According to r2SCAN+D3, MgB4 (Pnma) has a calculated smallest valence-to-conduction band separation at the same k-point of 0.90 eV.

In experiments on La2O3 (C-form, Ia-3), the optical gap is 5.6 eV (film, onset of strong absorption, UV absorption edge). According to rev-vdW-DF2, cubic lanthana has a calculated smallest valence-to-conduction band separation at the same k-point of 3.53 eV.

According to AM05, Na5Al3F14 (P4/mnc) has a calculated smallest valence-to-conduction band separation at the same k-point of 6.73 eV.

Experimentally, CuI (F-43m) has a band gap of 2.95 eV. At the r²SCAN level, γ-copper iodide shows a calculated smallest valence-to-conduction band separation at the same k-point of 1.67 eV.

According to DD-RSH-CAM with spin-orbit coupling, OsSb2 (Pnnm) (on the r2SCAN structure) has a calculated smallest valence-to-conduction band separation at the same k-point of 1.24 eV.

Experimentally, WSe2 (P63/mmc) has a smallest direct gap of 1.71 eV (2H, 77 K, A exciton transition energy, exciton binding not added). According to B3LYP, 2H-WSe2 (P63/mmc) (remark: it relaxed far from the starting structure) has a calculated smallest valence-to-conduction band separation at the same k-point of 2.19 eV.

When CdCl2 (R-3m) is measured, the band gap is 6.4 eV (single crystal, near-normal-incidence reflectance). According to CAM-B3LYP, CdCl2 (R-3m) (on the r2SCAN+rVV10 structure) has a calculated smallest valence-to-conduction band separation at the same k-point of 8.01 eV.

At the r²SCAN level, Bi2WO6 (Pca21) shows a calculated smallest valence-to-conduction band separation at the same k-point of 2.50 eV.

According to r2SCAN+D4, cesium thiocyanate (Pnma) has a calculated smallest valence-to-conduction band separation at the same k-point of 4.74 eV.

At the G0W0 from HSE06 level, cadmium orthostannate (Pbam) (on the r2SCAN structure) shows a calculated smallest valence-to-conduction band separation at the same k-point of 2.69 eV.

At the HSE06+D3 level, CaCuP2O7 (P21/c) shows a calculated smallest valence-to-conduction band separation at the same k-point of 4.29 eV.

Experiment gives CuSbS2 (Pnma) a smallest direct gap of 1.41 eV (orthorhombic chalcostibite, powder, UV-VIS-NIR diffuse reflectance). According to r2SCAN0, chalcostibite copper antimony disulfide (Pnma) (on the r2SCAN+rVV10 structure) has a calculated smallest valence-to-conduction band separation at the same k-point of 2.49 eV.

According to HSEsol, wolframite InTaO4 (P2/c) has a calculated smallest valence-to-conduction band separation at the same k-point of 5.57 eV.

According to CAM-B3LYP, scheelite strontium tungstate (on the r2SCAN structure) has a calculated smallest valence-to-conduction band separation at the same k-point of 9.29 eV.

At the G0W0 from r2SCAN, plus r2SCAN's shift by spin-orbit coupling level, strontium magnesium fluoride (P21) (on the r2SCAN structure) shows a calculated smallest valence-to-conduction band separation at the same k-point of 11.58 eV.

In the lab, MgF2 (P42/mnm) shows a band gap of 12.0 eV. At the CAM-B3LYP level, sellaite (magnesium fluoride) (on the r2SCAN structure) shows a calculated smallest valence-to-conduction band separation at the same k-point of 12.76 eV.